Simulation summary

Formula	Symmetry	Case	lab value	Method	Calculated bandgap [eV]
NaSbSe2	C2/c	-	NaSbSe2 (Fm-3m): band gap = 1.3 eV (298 K, approximate)	DD-r2SCANH with spin-orbit coupling	0.94
chalcopyrite CuBSe2	I-42d	-	-	an optimally tuned hybrid with spin-orbit coupling	2.52
Hf5TiC6	P4/mmm	-	-	DFT-r2SCAN	0.00
Ta4V2Re4O29	C2	-	-	DFT-HSE06	2.83
V8B8H	Pm	nonmagnetic calculation	-	DFT-r2SCAN	0.00
KCuHfSe3	P2_1/m	-	band gap = 1.3 eV (powder, diffuse reflectance)	DD-r2SCANH with spin-orbit coupling	1.47
SrCu16Be7Ge7SiSe32	P-42m	-	-	DFT-HSE06	0.98
Ti2SnO6	P42/mnm	-	-	DFT-HSE06	3.32
NiTi7O16	P2_1/m	-	-	DFT-HSE06	2.51
Mn3O4	I4_1/amd	-	-	DFT-HSE06	2.93
HfMoCo2Si2	Cmc21	-	-	r2SCAN+rVV10	0.00
chalcopyrite BeSiAs2	I-42d	start: r²SCAN	-	GW (G0W0@r2SCAN)	1.92
TlCuZrS3	Cmcm	-	-	DFT-HSE06	1.55
Ti4O5	I4/m	-	-	DFT-r2SCAN	0.00
BaSrCuH4F	Ama2	-	-	DFT-HSE06	3.19
KNaB2Te2O10	Pna2_1	-	-	DFT-HSE06	4.32